First-principles data

1. Tl$_6$SI$_4$ (P4/mnc): LDA mean atomic volume 33.2 Å^3/atom [experimental value: volume 36.69 Å³/atom (293 K, diffraction)]
2. hexagonal LaBr3 (P63/m), on the r2SCAN+rVV10 structure: r2SCAN0 calculated minimum direct energy gap 5.66 eV [experimental value: band gap 5.9 eV]